First-principles data

In the lab, Sb2 Se3 (orthorhombic, Pbnm setting, Pnma) shows an ionisation energy of 5.13 eV ((100) face, XPS valence band edge and secondary electron cut-off).
Q: What does HSE06+D3(BJ) give for an atomically thin sheet of Sb2 Se3 in P2_1/c (1 layer thick)?
A: The ionization potential is 5.63 eV.